Computed values

DFT-r2SCAN predicts that SnMgCs₂S₄ in I4̄2m has an average volume per atom of 30 A^3/atom.
r2SCAN+rVV10 gives Ta2RuCo2Ni3 in Amm2 a D(E) averaged from about 0.4 eV below to about 0.4 eV above E_F of 0.432 states/eV per atom, a near-E_F spin polarization of -55.20 %, a maximum local spin moment of 1.206 μB and a ΔE_mix vs. Cmmm Ta₂RuCo₅ and Cmmm Ta₂RuNi₅ of -26.77 meV per atom.
DFT (LDA) predicts that V₂WO₆ in P4₂/mnm has a D(E) averaged from about 0.4 eV below to about 0.4 eV above E_F of 0.613 states/eV per atom, a near-E_F spin polarization of 52.21 % and a maximum local spin moment of 1.618 μB. Measurements on it find an ordered moment of 0.9 μB (for V, neutron powder diffraction).
r2SCAN+SOC gives InAl5N5As in P3m1 a D(E) averaged from about 0.4 eV below to about 0.4 eV above E_F of 0.088 states/eV per atom.
DFT-r2SCAN gives a two-dimensional (2D) nanosheet of SnZr₄Se₁₀ an a of 3.812 angstrom, a unit-cell parameter b of 33.19 angstrom and a geometric thickness (center to center of the outermost atoms) of 3.476 angstrom.
DFT-PBEsol predicts that a neutral Se vacancy (site 1 of 2) in Mg₅CaSe₆ in C2/m (36-atom host supercell, chemical potentials taken from the elemental phases) has a formation enthalpy of 4.0 eV.
SevenNet-l3i5 (machine-learned potential) gives a B-on-C substitution (site 4 of 6) in V₃NbTa₄C₈ in Pmm2 (site fraction 1/16) a substitution energy E_sub of 0.3 eV.
DFT-PBEsol predicts that the (100) surface of CoIn2 in Fddd (7.7 Å film) has a D(E) averaged from about 0.2 eV below to about 0.2 eV above E_F of 0.798 states/eV per atom and a maximum local spin moment of 1.215 μB.
PBEsol+DMFT predicts that a Pt-on-Al substitution in B2 iron monoaluminide (site fraction 1/16) has a largest long-lived d-shell local moment in the paramagnetic state of 0.650 μB and a maximum short-time (τ = 0) d-shell moment of 1.762 μB.
PBEsol+DMFT gives the (110) face of AlCo₃ in Fm3̄m (5.9 Å thick) a largest long-lived d-shell local moment in the paramagnetic state of 1.413 μB, a maximum short-time (τ = 0) d-shell moment of 1.786 μB and a mass enhancement factor of 3.540.
DFT-r2SCAN predicts that a neutral native S interstitial in Y₃AsS₂ in Immm (30-atom host supercell, chemical potentials taken from the elemental phases) has a formation enthalpy of 1.1 eV.
DFT (LDA) gives a neutral S vacancy (4-fold site) in copper antimony disulfide (CuSbS₂) in P1̄ (32-atom host supercell, chemical potentials taken from the elemental phases) (remark: doubtful: it includes the strain energy of another functional's geometry) a formation enthalpy of 1.4 eV.
PET-MAD-S 1.6 (machine-learned potential) gives Cu₂Al₂Ag in P4/m a C44 of 86.05 GPa, a highest Γ-point phonon frequency of the simulation cell of 317.8 1/cm, a Poisson's ratio from the Hill-averaged bulk and shear moduli of 0.331, an aggregate compressional wave velocity V_P of 4.911 km s⁻¹, an aggregate shear-wave velocity V_S of 2.468 km s⁻¹ and an elastic Debye temperature θ_D of 343.4 K.
HISS predicts that the (112̄0) face of RhLiRb₂H₆ in P3̄m1 (11.8 Å thick) has an E_vac − E_CBM of 1.4 eV.
CAM-B3LYP gives a neutral O vacancy (next to 2 Ti and 1 V) in VTi₂O₅ in C2/c (32-atom simulation cell) a calculated largest energy gap near the Fermi level of 3.394 eV, a calculated energy gap between occupied and unoccupied states of 3.394 eV, a net spin magnetisation per cell of 12 μB and a maximum local spin moment of 2.237 μB.
BEEF-vdW gives a neutral S vacancy (site 1 of 3) in Pt₂Ti₂S₃Se₅ in Pm (24-atom simulation cell) a D(E) averaged from about 0.4 eV below to about 0.4 eV above E_F of 0.391 states/eV per atom.
optB86b-vdW gives NiCaAsN in P4/nmm a D(E) averaged from about 0.4 eV below to about 0.4 eV above E_F of 0.378 states/eV per atom.
DFT-PBEsol predicts that As in C2/m (remark: doubtful: the cells may differ in a second way, such as a distortion that only some of them made, so their differences needn't come from the stated change) has an a of 3.798 angstrom and a unit-cell parameter b of 3.813 angstrom.
DFT-HSE06 gives the (101) face of AgHfGe₂ in P4/nmm (7.1 Å thick) (remark: doubtful: it includes the strain energy of another functional's geometry) an E_surf of 1.5 J/m2.
DFT-r2SCAN predicts that aluminum oxide (Al₂O₃) in Cmc2₁ has an a of 9.678 angstrom, a unit-cell parameter b of 5.507 angstrom, a lattice constant c of 4.928 angstrom, a ρ of 2.579 g/cc, an average nearest-neighbor distance of 1.724 angstrom and a shortest interatomic distance of 1.682 angstrom. In experiments on Al2O3 (R-3c), the density is 3.9 g/cm³ (Dupont fibre).
HSEsol predicts that the (001) face of Nb₂Ti in I4/mmm (9.6 Å thick) has a D(E) averaged from about 0.2 eV below to about 0.2 eV above E_F of 0.822 states/eV per atom.
r2SCAN+D3(BJ)-ATM predicts that an Y-on-Ag substitution in delafossite silver aluminum oxide in R3̄m (25% Y substitution) has a calculated largest energy gap near the Fermi level of 1.550 eV and a calculated energy gap between occupied and unoccupied states of 0.000 eV. As measured, undoped AgAlO2 (3-layer polytype, R-3m) has a band gap of 3.2 eV (powder, diffuse reflectance).
HISS gives a two-dimensional (2D) nanosheet of MoZrS₂Te₂ in Cm (2L) a D(E) averaged from about 0.2 eV below to about 0.2 eV above E_F of 0.349 states/eV per atom.
DFT-HSE06 predicts that the (100) surface of Ba2CaB2S6 in C2/m (5.0 Å film) has an average nearest-neighbor distance of 2.131 angstrom, a height difference between the highest and lowest nuclei in the film of 4.876 angstrom and a shortest interatomic distance of 1.778 angstrom.
DFT-PBEsol predicts that the (101̄1) face of Cu₃Ni₂Co₂ in R3̄m (8.5 Å thick) has a calculated E_gap of 0.0 eV.
r2SCAN+SOC gives a S-on-Br substitution in cubic potassium hexabromoosmate(IV) (16.7% S substitution) (remark: doubtful) a D(E) averaged from about 0.4 eV below to about 0.4 eV above E_F of 0.199 states/eV per atom and a max. abs. orbital moment on a single atom of 0.196 μB.
DFT-r2SCAN gives a neutral Ag vacancy (site 2 of 6) in BiIn₄Ag₁₅ in P4/mmm (40-atom host supercell, chemical potentials taken from the elemental phases) a formation enthalpy of 0.5 eV.
DFT (LDA) predicts that In₈AuAg₃ in P422 has a ΔE_mix vs. I4/mcm AgIn₂ and I4/mcm AuIn₂ of -3.999 meV per atom.
Stillinger-Weber (force field) gives Cd2SSe in I-42d an average volume per atom of 26 A^3/atom.
DFT-r2SCAN gives Sc2MoMn in P4mm a D(E) averaged from about 0.2 eV below to about 0.2 eV above E_F of 0.944 states/eV per atom and a mean Fermi velocity ⟨v_F⟩ of 2.186 10⁵ m/s.
DFT-r2SCAN predicts that Cu₂P in P4/nmm has an average volume per atom of 13 A^3/atom.
DFT-HSE06 gives an Y-on-La substitution (site 2 of 2) in GaLa₅Te₈ in I4̄ (site fraction 1/10) a calculated largest energy gap near the Fermi level of 1.439 eV and a calculated energy gap between occupied and unoccupied states of 1.439 eV.